Computed values

We ran DFT (PBE) on a sheet of InTeI and found that its electron affinity is 4.2 eV.
When the (110) face of orthorhombic tridymite (SiO2) (C2221) (8.7 Å film) is calculated with HSE06@PBE, the electron affinity is 2.6 eV. Experiment gives SiO2 (phase not stated) an electron affinity of 0.9 eV.
When the SnGeTe2 (010) surface (Cm) (6.4 Å film) is calculated with DFT (PBEsol), the electron affinity is 4.2 eV.
When the GaAlP2 (11-20) surface (P3m1) (5.8 Å film) is calculated with DFT-LDA, the electron affinity is 4.8 eV.
When a free-standing 2D crystal of Al2SeS (P3m1) (4 layers) is calculated with HSE06@PBE (remark: doubtful), the electron affinity is 3.9 eV.
When a sheet of MgSnI4Br2 is calculated with PBE+D3, the electron affinity is 5.3 eV.
When a free-standing 2D crystal of Zr2TiSe6 (C2/m) (2 layers) is calculated with r2SCAN+D3(BJ), the electron affinity is 5.4 eV.
When a free-standing 2D crystal of MoSSe (Pm) (2 layers) is calculated with PBE+D3(BJ) (remark: doubtful), the electron affinity is 4.3 eV.
We ran r2SCAN meta-GGA on the Cs2SnI6 (111) surface (Fm-3m) (13.3 Å film) and found that its electron affinity is 5.3 eV.
When the AlNbO4 (010) surface (Pbcn) (16.9 Å film) is calculated with r2SCAN meta-GGA, the electron affinity is 4.0 eV.
When a free-standing 2D crystal of WMoS4 (Cm) (1 layer) is calculated with PBE+D3(BJ), the electron affinity is 4.0 eV.
We ran r2SCAN meta-GGA on the (11-20) surface of AgCoO2 (R-3m) (4.3 Å film) and found that its electron affinity is 4.6 eV.
We ran WC on the ZnTe (110) surface (F-43m) (8.7 Å film) and found that its electron affinity is 3.5 eV. Measurements on ZnTe (F-43m) find an electron affinity of 3.53 eV.
When the (11-20) surface of Ga3AsSb2 (P3m1) (4.3 Å film) is calculated with revPBE, the electron affinity is 3.5 eV.
We ran PBE+D3(BJ) on a free-standing 2D crystal of PdPtCl4 (Pc) (2 layers) and found that its electron affinity is 5.2 eV.
We ran PBEsol+D3(BJ) on the rock-salt ZnO (110) surface (12.1 Å film) and found that its electron affinity is 4.8 eV. In experiments on ZnO (phase not stated), the electron affinity is 4.1 eV (from conduction band level relative to vacuum).